First-principles data

## hexagonal-diamond Ge (P63/mmc), +0.8% uniaxial strain along [11-20]
Tersoff (force field) results
mean atomic volume: 22.7 Å^3/atom
measured: unstrained Ge (Fd-3m): volume = 22.64 Å³/atom (298 K, diffraction)

## Ir1 Mn1 Si1 (No. 62), at the lattice parameters of MnCoSi
PBE results
magnetic moment: 0.82 μ_B/atom